DFT results

BeZn2SSe2 (Imm2), (100) surface, 5.7 Å film; hybrid DFT (HSE06); average nearest-neighbor distance: 2.248 Å; extent of the slab's atomic coordinates along the surface normal: 4.292 Å; minimum interatomic distance: 2.047 Å
ordered W₀.₂₅Mo₀.₇₅S₁.₇₅Te₀.₂₅ (Pm, monoclinic), niobium-for-molybdenum substitution (NbMo) (site 2 of 3), 1 out of 12; r2SCAN+D3(BJ)-ATM (remark: doubtful: it includes the strain energy of another functional's geometry); substitutional energy: -0.56 eV
Rb2LiRhH6 (P-3m1), neutral Li vacancy, 60-atom cell; TASK; net μ_spin per cell: 0.998 μB; maximum atom-resolved spin moment: 0.309 μB
Cu₂ZnSiTe₄ (Fmm2, orthorhombic); SevenNet-l3i5 (machine-learned potential); atomic volume: 27.2 Å^3/atom
Bi₃TeS₂ (P3̄m1, trigonal), phosphorus-for-sulfur substitution (PS) (6-fold site), 1 out of 12; r2SCAN+D3(BJ); substitutional energy: 1.38 eV
ZrFe₄Si₂ (P4₂/mnm, tetragonal); MACE-MPA-0 (machine-learned potential); second-order elastic constant C44: 116.3 GPa; Poisson's ratio from the Hill-averaged bulk and shear moduli: 0.280; speed of sound (longitudinal, polycrystalline): 6.348 km s⁻¹; vt (polycrystal): 3.509 km s⁻¹; Debye temperature from elastic constants: 498.4 K
Ti₃SiO (Cmcm, orthorhombic), arsenic-for-silicon substitution (AsSi), 1 out of 6; r2SCAN+rVV10; electronic DOS in a window of about ±0.4 eV centered on the Fermi energy: 0.477 states/eV per atom
Hf₂V₃Fe (R3̄m, rhombohedral), tantalum-for-hafnium substitution (Ta_Hf), 1 out of 8; DFT-PBEsol; substitutional energy: -0.14 eV
ordered CdS₀.₆₂₅Se₀.₁₂₅Te₀.₂₅ (Pmm2, orthorhombic), mercury-for-cadmium substitution (HgCd) (site 1 of 6), 1 out of 16; hybrid DFT (HSE06) (remark: doubtful: it includes the strain energy of another functional's geometry); substitutional energy: 0.86 eV
Au₄Ag₂Li₃ (C2/m, monoclinic); hybrid DFT (HSE06); formation energy: -0.34 eV per atom
Cu2O3 (Fdd2); DFT-PBEsol; G_Hill: 48.46 GPa; VRH Young's modulus: 126.8 GPa; Poisson's ratio from the Hill-averaged bulk and shear moduli: 0.308; speed of sound (longitudinal, polycrystalline): 5.409 km s⁻¹; vt (polycrystal): 2.850 km s⁻¹
Hf₂GaC (R3̄m, rhombohedral), (112̄0)-oriented surface, t_film = 9.8 Å; hybrid DFT (HSE06); calculated band gap: 0.00 eV
Y2InGaAl3N7 (Cm); PET-MAD-S 1.6 (machine-learned potential); formation energy: -1.17 eV per atom
LiAgMoO₄ (I4̄, tetragonal), (100)-oriented surface, t_film = 12.6 Å; DFT-PBEsol; calculated smallest valence-to-conduction band gap at the same k-point: 2.815 eV
Au₂Sn₃ (R3̄c, rhombohedral); r2SCAN+SOC; electronic DOS in a window of about ±0.2 eV centered on the Fermi energy: 0.394 states/eV per atom
Ti₃SiO₈ (Cm, monoclinic), neutral titanium self-interstitial (Tiᵢ), vs. pure elements, 36 atoms/cell; DFT-PBEsol; defect formation energy: -0.38 eV
NaMg15C24 (Cm); DFT-PBEsol (remark: doubtful: the moment doesn't fit the electron count, so bands are partly filled on this k-mesh); maximum atom-resolved spin moment: 0.036 μB
ordered Hf₅.₅Zr₀.₅FeNi (Amm2, orthorhombic); PET-OMat-S (machine-learned potential); vt (polycrystal): 1.965 km s⁻¹; Debye temperature from elastic constants: 245.7 K
TiGe₃O₈ (P2/m, monoclinic), neutral germanium vacancy (VGe) (site 1 of 2), 48-atom supercell; hybrid DFT (HSE06); calculated maximum gap around the Fermi energy: 1.572 eV; calculated highest occupied to lowest unoccupied eigenvalue gap: 0.000 eV; maximum atom-resolved spin moment: 0.799 μB
Pt₂Ag₅, film with its surfaces parallel to the (100) planes, roughly 9 Å in thickness, corresponding to a {310} face of the cubic parent; DFT-PBEsol; work function φ: 5.07 eV
LaY₄In₅ (P4/mmm, tetragonal), scandium-for-yttrium substitution (ScY) (site 1 of 2), 1 out of 16; DFT-PBEsol; substitutional energy: 0.20 eV
HfPdCuSi₂ (I4̄m2, tetragonal), (100)-oriented surface, t_film = 3.8 Å; hybrid DFT (HSE06); calculated band gap: 0.00 eV
BaB2SnO6 (R-3), Nb substituting for Sn, 1 in 4; HSEsol; calculated maximum gap around the Fermi energy: 3.555 eV; calculated highest occupied to lowest unoccupied eigenvalue gap: 2.010 eV; net μ_spin per cell: 1 μB; maximum atom-resolved spin moment: 0.777 μB
Pt₄Pd₄Bi (I4/mmm, tetragonal), (100)-oriented surface, t_film = 8.5 Å; DFT (r2SCAN); surface energy per unit area: 1.65 J m-2
L12 TiPd₃ (Pm3̄m, cubic), (311)-oriented surface, t_film = 5.8 Å; DFT-PBEsol; surface energy per unit area: 2.25 J m-2
TaPtIn (F-43m); DFT (r2SCAN); me*: 0.23 m₀
CrB-type HfAl, (110)-oriented surface, t_film = 12.3 Å; vdW-DF-cx; work function φ: 3.37 eV
hexagonal perovskite Ba₅Ta₄O₁₅, hydrogen-for-oxygen substitution (HO) (site 3 of 3), 1 out of 15; DFT (LDA); calculated maximum gap around the Fermi energy: 2.885 eV; calculated highest occupied to lowest unoccupied eigenvalue gap: 0.000 eV [measured: undoped Ba5Ta4O15 (P-3m1): band gap 3.98 eV (powder, UV-vis diffuse reflectance)]
NbPtGe (P6̄m2, hexagonal), (112̄0)-oriented surface, t_film = 10.8 Å; DFT-PBEsol; work function φ: 4.83 eV
CdZnS2 (Cm), (010) surface, 7.9 Å film; HISS (remark: doubtful: it includes the strain energy of another functional's geometry); surface energy per unit area: 0.45 J m-2
Hf₅NbFe₄ (P4/mmm, tetragonal), (110)-oriented surface, t_film = 4.4 Å; DFT-PBEsol; work function φ: 4.06 eV
BaBiS₂F (P4/nmm, tetragonal), (101)-oriented surface, t_film = 11.8 Å; DFT-PBEsol; E_vac − E_VBM: 3.98 eV